Formula  Symmetry  Case  Method  Remark  Result  expt.
cubic perovskite YAlO₃  -  -  GW (G0W0@PBE)  -  calculated smallest direct gap 5.324 eV  -
In₃Al₂As₂Sb₃  Imm2  ε = -3% along [001], all other strain components zero  GGA-PBE  -  energy relative to the unstrained cell 6.000 meV/atom; uniaxial stress, positive in tension -2.085 GPa  -
VHfCN  R3m  -  PET-OMat-S (machine-learned potential)  -  elastic constant C44 143.1 GPa  -
vacancy-ordered double perovskite Rb₂HfCl₆  Fm3̄m  -  GGA-PBE  without LO-TO splitting  highest zone-center phonon frequency 318 cm⁻¹  -
Mg2Pb  P-3m1  -  LAK  -  volume 26 Å³ per atom  Mg2Pb (Fm-3m): volume 26.38 Å³/atom (293 K, diffraction)
YMnAl  P4/nmm  -  LDA  -  net magnetic moment 0.8 μB per atom  -
wurtzite AlN  P63mc  -  PBE+D3(BJ)  -  calculated band gap 4.2 eV  band gap 6.2 eV (wurtzite, 298 K)
hafnium zirconium nitride Hf₃ZrN₄  Pm3̄m  -  MACE-MPA-0 (machine-learned potential)  -  bulk modulus 275 GPa  -